How well do first-principles methods describe C6H7IN2S (P-1)?

Volume: experiment: 12.66 Å³/atom (296 K, diffraction) | calculated: r²SCAN+rVV10 12.05 Å³/atom